Computed values

## GeHfO8SnW (No. 44)
DFT-PBE results
calculated E_g: 0.00 eV

## Tl (P63/mmc), Sn substituting for Tl, under -1% of biaxial strain in the (0001) plane, 1 in 36
DFT (r2SCAN) results
density of states within about 0.4 eV of the Fermi energy: 0.420 states/eV per atom

## MnRbSb (No. 129)
DFT-PBEsol results
remark: not the ground state
atomic volume: 30.2 Å3/atom
observed: volume 31.60 Å³/atom (diffraction)

## epsilon-Ti2N (P42/mnm)
revPBE results
density of states within about 0.2 eV of the Fermi energy: 0.510 states/eV per atom

## Pt3S2Se4 (No. 156), Sb(S) (site 1 of 2), 1 in 8
r2SCAN+D3(BJ) results
energy of substitution: 0.30 eV

## InSbTe3, As(Te) (next to 3 In and 3 Sb) in a sheet, 1 in 12
PBE+D3(BJ) results
work function φ: 5.00 eV

## ordered SnSe0.25S0.75 (No. 221)
DFT (LDA) results
remark: doubtful: it includes the strain energy of another functional's geometry
ΔE_mix vs. Fm-3m SnSe and Fm-3m SnS: 11.05 meV per atom

## CdMg2S4Zn (No. 156)
DFT-PBE results
lowest zone-centre optic mode frequency (negative when imaginary): 37.97 1/cm
mean clamped-ion dielectric constant: 4.936

## (100) MgO6Sb2 surface (No. 136), 9.5 Å film
PBE0@PBE results
calculated E_g: 4.23 eV
observed: bulk MgO6Sb2 (P42/mnm): optical gap 4.3 eV (powder, optical)

## CaCu5 (No. 191), neutral Va(Ca), 36-atom cell
DFT-PBEsol results
density of states within about 0.4 eV of the Fermi energy: 0.380 states/eV per atom

## In4AsPO10 (P1), neutral In vacancy (site 4 of 4), 32-atom cell
r2SCAN+D4 results
cell spin magnetic moment: 1 μB
max. atomic spin moment m_s: 0.092 μB

## AuCuO (No. 67), neutral Va(Cu), 24-atom cell, from the pure elements
DFT-PBEsol results
formation energy E_f: 0.26 eV

## CrW3 (No. 225)
DFT-PBE results
remark: doubtful
ΔH_mix from the Im-3m end members Cr and W: 56.11 meV per atom

## (0001) corundum-type In2O3 surface, 7.3 Å film
HSE06@PBE results
calculated smallest direct gap: 3.014 eV
observed: bulk In2O3 (bixbyite, Ia-3): band gap 2.9 eV

## GeO6Si2 (No. 5)
DFT (LDA) results
atomic volume: 12.1 Å3/atom

## (110) L21 FeRu2Sn surface, 8.7 Å film
DFT (r2SCAN) results
density of states within about 0.2 eV of the Fermi energy: 0.644 states/eV per atom
spin polarisation near the Fermi level: 18.25 %
max. atomic spin moment m_s: 3.266 μB

## Al3N8Sb2Y3 (No. 6)
PET-OMat-S+D3(BJ) (machine-learned potential) results
bulk modulus B_0: 116 GPa

## (010) AgTeTl surface (No. 62), 7.4 Å film
DFT-PBEsol results
E_vac − E_CBM: 3.80 eV

## CuGaAsBr (R3m), (11-20) surface, 8.1 Å film
BLYP results
E_vac − E_CBM: 3.69 eV

## Ta3Nb (Fm-3m)
DFT-PBE results
density of states within about 0.4 eV of the Fermi energy: 1.328 states/eV per atom

## (100) T′-CuLa2O4 surface, 9.9 Å film
DFT-PBEsol results
work function φ: 4.33 eV

## ZnSiN2 (P3m1), (11-20) surface, 4.6 Å film
PET-OMat-S (machine-learned potential) results
γ_surf: 1.29 J m-2

## BiSbSeTe2 (No. 12)
PBE+D3 results
formation energy per atom: -0.24 eV atom⁻¹

## rock salt CdS (No. 225)
hybrid DFT (HSE06) results
calculated smallest direct gap: 3.034 eV
observed: CdS (P63mc): band gap 2.42 eV (bulk)